First-principles data

NaPaRu₈P₂₄ (Pm3̄, #200) by DFT (r2SCAN) -> ΔH_f -0.65 eV atom⁻¹
LiCu4B10C10N10I5 (Pm) by r²SCAN+rVV10 -> ΔH_f -0.78 eV atom⁻¹
CdGa₂SiN₄ (Pmn2₁, #31) by r²SCAN+rVV10 -> ΔH_f -0.73 eV atom⁻¹
BeMo₂O₄ (Fd3̄m, #227) by r²SCAN+U -> ΔH_f -1.96 eV atom⁻¹
Cu₂ZnO₂ (I4/mmm, #139) by DFT (r2SCAN) -> ΔH_f -0.79 eV atom⁻¹
TlIn₈Pb₂ (C2/m, #12) by DFT (r2SCAN) -> ΔH_f 0.02 eV atom⁻¹
LiBe2GaO4 (I-42m) by DFT (r2SCAN) -> ΔH_f -2.50 eV atom⁻¹
Zn₃SnSb₄ (I4̄2m, #121) by DFT (r2SCAN) -> ΔH_f -0.02 eV atom⁻¹
KScSiS₄ (C2/m, #12) by HSEsol -> ΔH_f -1.48 eV atom⁻¹
wurtzite AlSb by r²SCAN+rVV10 -> ΔH_f -0.23 eV atom⁻¹ [experiment: AlSb (F-43m): formation enthalpy = -50.4 kJ/mol]
Na₂NiO₂ (Cmc2₁, #36) by r²SCAN+U -> ΔH_f -1.35 eV atom⁻¹
Cu₂MgNb₂O₈ (C2/m, #12) by r²SCAN+U -> ΔH_f -2.26 eV atom⁻¹
BaSrF (P4/nmm, #129) by DFT (r2SCAN) -> ΔH_f -2.07 eV atom⁻¹
Os₄Te₃Se₅ (R3, #146) by r²SCAN+rVV10 -> ΔH_f -0.20 eV atom⁻¹
Hf₂TeSe₃ (Pm, #6) by DFT (r2SCAN) -> ΔH_f -1.43 eV atom⁻¹
MnFeNi₂B₄ (Pmm2, #25) by DFT (r2SCAN) -> ΔH_f -0.28 eV atom⁻¹